formula & space group & case & method & remark & result & measured \\
\hline
triclinic Pb2Cd6Se5Te3 & P1, No. 1 & - & SCAN+rVV10 & - & theoretical widest gap near the Fermi level 1.015 eV; theoretical gap between filled and empty levels 1.015 eV & - \\
tetragonal ZnAl2Te4 & I-4, No. 82 & - & mBJ & - & theoretical widest gap near the Fermi level 2.347 eV; theoretical gap between filled and empty levels 2.347 eV & - \\
monoclinic SrPb2Ti3O9 & Pm, No. 6 & neutral titanium vacancy (site 2 of 3), 30-atom simulation cell & GW (G₀W₀@HSE06) & - & theoretical widest gap near the Fermi level 2.804 eV; theoretical gap between filled and empty levels 2.804 eV & - \\
M-type GdTaO4 & C2/c & - & r²SCANh & - & theoretical widest gap near the Fermi level 5.329 eV; theoretical gap between filled and empty levels 5.329 eV; largest spin moment on one atom 6.942 μB & - \\
triclinic BaSc2Se4O12 & P-1, No. 2 & gallium replacing selenium (site 2 of 2), on 1 of 8 sublattice sites & HISS & - & theoretical widest gap near the Fermi level 4.810 eV; theoretical gap between filled and empty levels 1.659 eV; net spin moment of the cell 1 μB; largest spin moment on one atom 0.231 μB & - \\
Ag2HgO4 & I41/a & Cu substituting for Ag, 1 in 8 & HSE06 hybrid DFT & - & theoretical widest gap near the Fermi level 1.934 eV; theoretical gap between filled and empty levels 1.934 eV & - \\
monoclinic In5Ga3N8 & Pm, No. 6 & - & HSE06 hybrid DFT & - & theoretical widest gap near the Fermi level 1.276 eV; theoretical gap between filled and empty levels 1.276 eV & - \\
monoclinic Mg2Zn3S4Se & Cm, No. 8 & - & RS-DDH & - & theoretical widest gap near the Fermi level 3.675 eV; theoretical gap between filled and empty levels 3.675 eV & - \\
monoclinic Cs5H4Br & C2/m, No. 12 & - & OFR2 & - & theoretical widest gap near the Fermi level 2.990 eV; theoretical gap between filled and empty levels 2.990 eV & - \\
Cu2CdSnSTe3 & Cm & - & HSE06 hybrid DFT & doubtful & theoretical widest gap near the Fermi level 0.769 eV & - \\
hexagonal BaAl2O4 & P6322, No. 182 & lead replacing aluminum, 25% Pb doping & DD-r²SCANH & doubtful & theoretical widest gap near the Fermi level 2.722 eV & undoped BaAl2O4 (P63): band gap 5.8 eV (approximate) \\
InGa3N4 & P3m1 & neutral Ga vacancy (site 1 of 6), 48-atom cell & HSE06 hybrid DFT & - & theoretical widest gap near the Fermi level 0.375 eV; theoretical gap between filled and empty levels 0.368 eV; net spin moment of the cell 3 μB; largest spin moment on one atom 0.532 μB & In0.25Ga0.75N (alloy, wurtzite, P63mc): band gap 2.71 eV (film, spectroscopic ellipsometry) \\
Mo2STe3 & P3m1 & neutral Te vacancy (site 2 of 3), 24-atom cell & r²SCAN+rVV10 & - & theoretical widest gap near the Fermi level 0.221 eV; theoretical gap between filled and empty levels 0.221 eV & - \\
rhombohedral Mg2PbMnO6 & R3, No. 146 & antimony replacing magnesium (site 1 of 2), on 1 of 8 sublattice sites & HSE06 hybrid DFT & - & theoretical widest gap near the Fermi level 1.125 eV; theoretical gap between filled and empty levels 0.000 eV; net spin moment of the cell 13 μB; largest spin moment on one atom 3.247 μB & - \\
ZnAl4O7 & C2/c & neutral H interstitial, 48-atom cell & TPSS & - & theoretical widest gap near the Fermi level 4.019 eV; theoretical gap between filled and empty levels 0.000 eV & - \\
orthorhombic Ag3NbSe2Te2 & Cmm2, No. 35 & zinc replacing silver (site 2 of 2), on 1 of 12 sublattice sites & revPBE0 & doubtful & theoretical widest gap near the Fermi level 1.202 eV & - \\